Calculated properties

With rVV10, we obtain for orthorhombic lead selenide (PbSe) (Cmcm) a cell volume per atom of 29 Å³ per atom. In experiments on PbSe (Fm-3m), the volume is 28.67 Å³/atom (298 K, diffraction).

With PBE+U, we obtain for monoclinic MnLi$_4$F$_8$ (P2) an a-axis lattice constant of 5.131 Å, a unit cell dimension b of 6.036 Å, a c-axis length of 5.194 Å and a lattice angle β of the conventional cell of 110.7 °.